Computed values

Compound & Space group & Case & Theory & Volume [Å³ per atom] & expt. \\
\hline
L10 TiGa & - & -1.2% uniaxial strain along [001] & MACE-MPA-0 (machine-learned potential) & 15.7 & - \\
cubic antiperovskite Fe$_{3}$ZnC & - & - & PBE & 10.8 & - \\
SnSi2Ge3 & Cm & Cm order & PBE & 24.5 & - \\
CaNi$_{12}$B$_{6}$ & R$\bar{3}$m & - & PBE & 10.1 & volume 10.22 Å³/atom (diffraction) \\
2H-SiC & P63mc & - & PBE & 10.5 & volume 10.34 Å³/atom (diffraction) \\
LiBaLaTeO$_{6}$ & F$\bar{4}$3m & at 4 GPa & r²SCAN & 12.4 & - \\
A15 Nb3Pt & Pm-3n & +2% biaxial strain in the (001) plane & PET-OMat-S (machine-learned potential) & 18.1 & unstrained Nb3Pt (Pm-3n): volume 16.96 Å³/atom (diffraction) \\
NiAs-type TiSb & P6$_{3}$/mmc & started as P63/mmc & PBEsol & 21.3 & volume 22.91 Å³/atom (diffraction) \\
Li$_{3}$Pb & Fm$\bar{3}$m & - & WC & 18.6 & volume 18.69 Å³/atom (diffraction) \\
IrNi$_{3}$Ge$_{2}$Si$_{2}$ & Pm & +2% biaxial strain in the (001) plane & PET-OMat-S (machine-learned potential) & 13.8 & - \\
alpha-quartz SiO2 & P3221 & at 5 GPa & non-SCC DFTB (tight binding) & 10.8 & SiO2 (P3121) at ambient pressure: volume 12.56 Å³/atom (diffraction) \\
SiGe$_{7}$ & Cm & +2% biaxial strain in the (010) plane & GFN1-xTB (tight binding) & 24.7 & - \\
Al$_{4}$SnSiO$_{10}$ & Amm2 & - & LDA & 9.9 & - \\
WMoO6 & P21 & +1.5% uniaxial strain along [100] & PBEsol & 13.8 & - \\
Na$_{3}$GaF$_{6}$ & Fm$\bar{3}$m & - & r²SCAN & 12.9 & - \\
rock-salt InSe & - & - & PBEsol+D3(BJ) & 23.6 & - \\
BaAl$_{2}$PbO$_{6}$ & P4/mmm & at 1.5 GPa & PET-OMat-S (machine-learned potential) & 11.6 & - \\
Ge$_{3}$Si$_{3}$N$_{8}$ & P$\bar{6}$ & +1% uniaxial strain along [0001] & PET-OMat-S (machine-learned potential) & 11.7 & - \\
TiSiN$_{2}$O & Cm & - & MACE-MPA-0 (machine-learned potential) & 13.2 & - \\
ZrCl4 & P2/c & - & LDA & 24.6 & volume 27.82 Å³/atom (diffraction) \\
PdCd & P$\bar{6}$m2 & - & revPBE & 18.4 & PdCd (P4/mmm): volume 16.64 Å³/atom (diffraction) \\
NbW3Se8 & P-6m2 & +3% biaxial strain in the (0001) plane & GFN1-xTB (tight binding) & 19.5 & - \\
KLiO$_{8}$I$_{2}$ & R$\bar{3}$m & - & MACE-MPA-0 (machine-learned potential) & 17.7 & - \\
BiScO$_{3}$ & R3m & - & PBE & 15.1 & BiScO3 (C2): volume 13.73 Å³/atom (diffraction) \\